Simulation summary

At the MS0 level, UAsTe in P4/nmm (+4.5% biaxial strain in the (001) plane, other dimensions held) shows a net magnetization of 0.83 Bohr magnetons per atom. In experiments on unstrained UAsTe (I4/mmm), the saturation moment per atom is 0.43 μB (magnetization).
According to SevenNet-l3i5 (machine-learned potential), ordered CdS0.25Se0.25Te0.5 in P-4m2 has a G_VRH of 12.87 GPa, an E_VRH of 34.86 GPa, a C11 of 61.28 GPa, a C12 of 23.60 GPa, a C13 of 34.80 GPa and a C33 of 49.81 GPa.